Calculated properties

Calculations on SnAl4O7 (Pmn21) with r2SCAN yield an average phonon frequency of the Al atoms of 476 1/cm, an average phonon frequency of the Sn atoms of 121 1/cm and an average phonon frequency of the O atoms of 488 1/cm.

With r2SCAN, we obtain for molybdenum trioxide (MoO3) (P63) an average phonon frequency of the Mo atoms of 271 1/cm and an average phonon frequency of the O atoms of 460 1/cm.

With r2SCAN, we obtain for LaMoO4Br (Pc) a second-order elastic constant C44 of 54.2 GPa, a second-order elastic constant C55 of 25.5 GPa, a second-order elastic constant C66 of 17.8 GPa, a second-order elastic constant C15 of 0.0 GPa, a second-order elastic constant C25 of -0.3 GPa and a second-order elastic constant C35 of 0.0 GPa.

Calculations on KSbI4 (C2/m) with r²SCAN+rVV10 (remark: has imaginary modes; without LO-TO splitting) yield an ω_max(Γ) of 152 1/cm.

With r2SCAN, we obtain for Os2FrO6 (Fd-3m) a phonon band center of 328 1/cm, a θ_D (from mean phonon frequency) of 630 K, a width of the largest phonon bandgap of 30 1/cm, an energy of zero-point lattice vibrations of 61.1 meV/atom and a specific heat at constant volume at 298 K of 0.252 J g⁻¹ K⁻¹.

Calculations on sodium hexafluoroaluminate (Na3AlF6) (P21/c) with r2SCAN (remark: without LO-TO splitting) yield an ω_max(Γ) of 627 1/cm. In experiments on it, the highest zone-centre phonon is 608 cm⁻¹ (powder, 295 K, ATR infrared).

With r2SCAN, we obtain for CaPF7 (P-1) an E above hull of 0.0 meV/atom, a cohesive energy per atom of 4.59 eV per atom and a D_calc of 3.19 g/cm^3.

With r2SCAN, we obtain for zinc oxide (ZnO) (P63mc) a dω/dP of the highest-frequency phonon of 4.5 cm-1/GPa, a −∂ln ν/∂ln V for the topmost phonon mode of 1.22, a min. Grüneisen γ (modes ≥ 50 cm-1) of -1.8 and a bulk modulus of 150 GPa. Experiment gives ZnO (wurtzite, P63mc) a bulk modulus of 143.58 GPa (single crystal, 293 K, adiabatic, Hill average, ultrasonic pulse).